Formula  Symmetry  Case  Theory  Remark  Result  experiment
MnFe2  P-3m1  -  DFT-PBE  -  lattice parameter a 4.013 Å; c-axis length 2.430 Å; density ρ 8.165 g/cc; average nearest-neighbour interatomic distance 2.430 Å; shortest center-to-vertex distance in the Mn coordination polyhedron 2.430 Å; longest Mn–neighbour distance in the first coordination sphere 2.456 Å  -
HgZn4Se4Te  No. 44  -2.4% (001) biaxial strain  PBEsol+D3  -  average volume per atom 24 Å³/atom  -
ordered MoSe1.5Te0.5  No. 156  -1.6% (0001) biaxial strain  GW (G0W0@PBE)  -  calculated E_gap 1.0 eV  MoSe1.5Te0.5 (alloy, P63/mmc): optical gap = 1.42 eV (1 layer, photoluminescence peak)
LaAg  Pm-3m  -  DFT-PBEsol  -  average volume per atom 26 Å³/atom  volume = 26.58 Å³/atom (diffraction)
Ba2LaIrO6  Fm-3m  -  DFT-PBEsol  -  net magnetization 0.2 μB per atom  -
zinc-blende InP  F-43m  -2% uniaxial strain along [110]  DFT-PBE  without LO-TO splitting  highest Γ-point phonon frequency 288 1/cm  unstrained InP (zinc blende, F-43m): highest zone-centre phonon = 305 cm⁻¹ (single crystal, 300 K, Raman scattering)
ordered W0.5Mo0.5S2  No. 187  at 1 gigapascals  PBE+D3(BJ)  -  lowest zone-centre optic mode frequency (negative when imaginary) 36.88 1/cm  -
InGa2Sb3  No. 186  -  DFT (r2SCAN)  -  average volume per atom 31 Å³/atom  -
MnAs2O6  No. 162  -  PBE0  -  calculated E_gap 3.5 eV  -
GeSnS3Se  No. 156  same cell size and shape as TiSnS3Se  PBE+D3(BJ)  -  calculated E_gap 0.3 eV  -
zinc-blende Si0.5Sn0.5  -  -  DFT (LDA)  doubtful: it includes the strain energy of another functional's geometry  ΔE_f 0.2 eV atom⁻¹  -
Li2CrSe2  No. 115  -  HSEsol  -  calculated E_gap 0.0 eV  -
NiCu2Al  Cmmm  +3% biaxial strain in the (010) plane  LAK  -  electronic density of states near the Fermi level (within about 0.2 eV) 0.524 states/eV per atom; average Fermi velocity 4.830 10⁵ m/s  -
ordered Zn0.5Hg0.5Br2  -  2D form, +2.4% in-plane biaxial strain  HSE06@PBE  -  calculated direct gap E_g,dir 3.228 eV  -
4H-silicon carbide  -  relaxed at 12 GPa from form 1 of P63mc  DFT-PBEsol  -  lattice parameter a 3.028 Å; c-axis length 9.909 Å; density ρ 3.385 g/cc; average nearest-neighbour interatomic distance 1.854 Å; min. NN distance for Si 1.853 Å  SiC (4H, P63mc) at ambient pressure: a = 3.08 Å (may contain about 1 at% Al, X-ray diffraction), density = 3.22 g/cm³ (298 K, from lattice parameters)
Na4PNBr2  No. 156  -  DFT-PBE  -  electronic density of states near the Fermi level (within about 0.2 eV) 0.191 states/eV per atom  -
HfSn3O8  No. 10  -1.2% (001) biaxial strain  DFT-PBE  -  CBM effective mass 0.23 m_e  -
rhombohedral bismuth ferrite  No. 161  -  PBEsol+U  -  calculated direct gap E_g,dir 2.289 eV  -
Sb4NBr  P3m1  on the lattice of Sb4NI  DFT (LDA)  -  electronic density of states near the Fermi level (within about 0.4 eV) 0.401 states/eV per atom  -
Cu2ZnZrS4  No. 121  -  DFT-PBEsol  -  ΔE_f -0.8 eV atom⁻¹  -
Ag5CuSn6  P-3m1  -1.5% biaxial strain in the (0001) plane  DFT (r2SCAN)  -  electronic density of states near the Fermi level (within about 0.4 eV) 0.341 states/eV per atom; direction-averaged in-plane stress σ_ip (positive for tension) -2.094 GPa  -
Ba4CdO5  No. 139  -  SevenNet-0 (machine-learned potential)  without LO-TO splitting  highest Γ-point phonon frequency 482 1/cm  -
hafnium diselenide (HfSe2)  -  2D form  WC  -  reciprocal of the direction-averaged inverse hole effective mass 0.174 m_e  -
rock-salt SnSe  Fm-3m  -  RPBE  -  bulk modulus B 44 GPa  SnSe (Pnma): bulk modulus = 31 GPa (isothermal)
Fe5NiO8  No. 166  -  DFT-PBE  not the ground state  calculated E_gap 0.0 eV  -
molybdenum disulfide (MoS2)  -  2D form, -1.2% in-plane biaxial strain  RPBE  -  CBM depth below vacuum 4.0 eV  -
ordered Zr0.25Ti0.75O2  No. 10  +1.5% (100) biaxial strain  DFT-PBEsol  -  reciprocal of the direction-averaged inverse hole effective mass 2.131 m_e  -
FeNiTe2  P-3m1  -3% biaxial strain in the (10-10) plane  DFT-PBEsol  -  calculated E_gap 0.0 eV  -
rubidium selenide (Rb2Se)  No. 225  same cell size and shape as Rb2S  DFT-PBE  -  lowest zone-centre optic mode frequency (negative when imaginary) 87.08 1/cm  -
tungsten trioxide (WO3)  No. 129  -  DFT (LDA)  -  calculated E_gap 0.3 eV  WO3 (γ, monoclinic I): band gap = 2.6 eV (298 K)
TiNbI8  No. 5  -  PBE+D3(BJ)  -  net magnetization 0.1 μB per atom  -
Hf2Zr3S7Se3  No. 156  +1.5% (0001) biaxial strain  rev-vdW-DF2  -  out-of-plane strain normal to (0001) -0.694 %  -